Within GW (G0W0@PBE), Cl<sub>6</sub>Cs<sub>2</sub>InNa (Fm-3m) is found to have a calculated electronic band gap of 5.7 eV. Experiment gives Cl6Cs2InNa (Fm-3m) an optical gap of 4.9 eV (powder, UV-vis absorption).